Computed values

With vdW-DF3-opt1, we obtain for zinc(II) oxide (space group P3m1) a hole eff. mass (directional harmonic avg.) of 0.363 mₑ. Experiment gives ZnO (wurtzite, P63mc) a hole mass of 0.59 m_e (single value).
With PBEsol, we obtain for Ga₂AsTe (space group P6₃/mmc) an isotropic shear modulus μ (Hill approximation) of 16.84 GPa, a modulus of elasticity (Hill average) of 46.72 GPa, an elastic stiffness coefficient c11 of 95.42 GPa, an elastic stiffness coefficient c12 of 58.21 GPa, an elastic stiffness coefficient c13 of 50.72 GPa and an elastic stiffness coefficient c33 of 112.4 GPa.
Calculations on RuCoCu2Al6 (space group P3m1) with r2SCAN yield a crystallographic density Dx of 5.143 g cm⁻³, a mean nearest-neighbor separation of 2.436 Å, a unit cell dimension a of 4.095 Å, a c of 9.982 Å and a Ru-site bond length averaged over the 11 nearest neighbours of 2.597 Å.
With r2SCAN, we obtain for In₈AlGaAs₁₀ (space group Cm) (-2% strain applied along the [010] axis) a unit cell dimension a of 7.422 Å, a unit-cell edge length b of 20.86 Å, a c of 7.422 Å, a crystallographic density Dx of 5.428 g cm⁻³, a mean nearest-neighbor separation of 2.558 Å and a minimum first-shell coordination distance d_min of As of 2.446 Å.
With r2SCAN, we obtain for PbRhO₃ (space group P6₃/mmc) a mean atomic volume of 13.4 Å³/atom.
With DD-r²SCANH, we obtain for cubic ScPb2TaO6 (space group Fm-3m) a calculated minimum direct band gap of 4.309 eV.
With r²SCAN+D3(BJ), we obtain for C₆H₂F₄O₂ (space group P2₁/c) a unit cell dimension a of 6.545 Å, a crystallographic density Dx of 2.079 g cm⁻³, a mean nearest-neighbor separation of 1.240 Å and a conventional unit cell angle β of 109.1 degrees.
With r²SCAN+D3(BJ), we obtain for antimony selenide iodide (space group P6₃mc) a me* of 2.70 mₑ.
With HISS, we obtain for FeCo (space group Pnma) a mean atomic volume of 12.4 Å³/atom. When FeCo (Pm-3m) is measured, the volume is 11.66 Å³/atom (diffraction).
Calculations on Nb₃Au₂ (space group I4/mmm) (+3% strain applied along the [001] axis) with r2SCAN yield an average Poisson strain of -0.979 %.
With r2SCAN, we obtain for mu-Ta₆Ni₇ a bulk modulus B0 of 234 GPa.
Calculations on TaRu₄NiAl₂ (space group R3̄m) with SevenNet-l3i5 (machine-learned potential) yield an isotropic shear modulus μ (Hill approximation) of 59.97 GPa, a modulus of elasticity (Hill average) of 165.2 GPa, an elastic stiffness coefficient c11 of 321.9 GPa, an elastic stiffness coefficient c12 of 182.0 GPa, an elastic stiffness coefficient c13 of 169.0 GPa and an elastic stiffness coefficient c33 of 342.5 GPa.